HSE run on CoAg2Ba2O2Se2 [I4/mmm, No. 139], (100)-oriented surface, 8.1 Å film (remark: doubtful: the cells may be in different spin or electronic states, so their differences needn't come from the stated change) finished: calculated electronic band gap = 1.02 eV [measured: bulk CoAg2Ba2O2Se2 (I4/mmm): band gap = 1.49 eV (optical)]
r²SCAN run on Ni2MgSi2 [I4/mmm, No. 139] finished: E_form = -0.40 eV/atom